Calculated properties

Formula; Symmetry; Case; measured; Method; Remark; Result
AlN; F-43m; -; AlN (P63mc): volume = 10.43 Å³/atom (diffraction); r2SCAN; -; volume 10.4 Å³ per atom
cubic europium; Im-3m; -; Eu (bcc, Im-3m): shear modulus = 7.9 GPa (300 K), Young's modulus = 18.2 GPa, Poisson's ratio = 0.152; revPBE+D3; -; "isotropic shear modulus 8.83 GPa; isotropic Young's modulus 22.0 GPa; isotropic Poisson's ratio 0.248; elastic constant C11 17.7 GPa; elastic constant C12 13.0 GPa; elastic constant C13 13.0 GPa"
orthorhombic potassium monoferrite; Pbca; -; formation enthalpy = -691 kJ/mol (298 K, thermochemical tables); revPBE; -; formation energy -1.44 eV per atom
orthorhombic calcium silicon nitride; Pbca; -; volume = 12.11 Å³/atom (150 K, diffraction); BLYP; -; volume 12.7 Å³ per atom
CaTa2O6; Pnma; -; CaTa2O6 (phase not stated): static permittivity = 21.2 (ceramic, microwave frequency); BLYP; -; static dielectric constant 52.0
α-niobium hemicarbide; Pnma; -; -; r2SCAN0; -; volume 13.8 Å³ per atom
tetragonal Ge1 Li2 Pb1 S4; I-42m; -; a = 6.522, c = 7.76 Å (tetragonal, 173 K); r2SCAN+D4; -; "lattice constant a 6.502 Å; lattice constant c 7.814 Å"
γ-disilver tungstate; -; -; -; PBEsol; -; volume 14.2 Å³ per atom
ZnAl2O4 spinel; Fd-3m; -; shear modulus = 95.1 GPa (gahnite, Voigt-Reuss-Hill average, Brillouin scattering), Young's modulus = 242 GPa (spinel, ceramic, fully dense), C11 = 295 GPa (spinel, single crystal, 298 K, Brillouin scattering), C12 = 163 GPa (spinel, single crystal, 298 K, Brillouin scattering); rev-vdW-DF2; -; "isotropic shear modulus 104 GPa; isotropic Young's modulus 264 GPa; isotropic Poisson's ratio 0.276; elastic constant C11 284 GPa; elastic constant C12 152 GPa; elastic constant C13 152 GPa"
monoclinic indium trichloride; C2/m; -; a = 6.415, b = 11.09, c = 6.292 Å (229.99 K, X-ray diffraction, on the paper's own axes); PBE; -; "lattice constant a 6.586 Å; lattice constant b 11.403 Å; lattice constant c 7.156 Å; cell angle β 106.83 degrees"
monoclinic strontium gallate; P21/c; -; -; r2SCANh; -; formation energy -2.48 eV per atom
rock salt calcium monoselenide; -; at the r2SCAN+rVV10 geometry; bulk modulus = 52 GPa (298 K, isothermal); AFQMC, under hydrostatic pressure; in a supercell of 8 atoms, carried to the infinite crystal by the RPA; bulk modulus 52 GPa
orthorhombic Cd1 Eu1 Ge1 S4; Ama2; -; band gap = 2.5 eV; HSEsol; -; calculated band gap 2.05 eV
tetragonal In1 La4 S9 Sb1; P41212; -; -; revPBE; -; formation energy -1.56 eV per atom
AlB2-type holmium diboride; -; -; volume = 11.85 Å³/atom (diffraction); r2SCAN+rVV10; -; volume 11.8 Å³ per atom
L12 Cu3Au; Pm-3m; -; volume = 13.08 Å³/atom (diffraction); SCAN; -; volume 12.8 Å³ per atom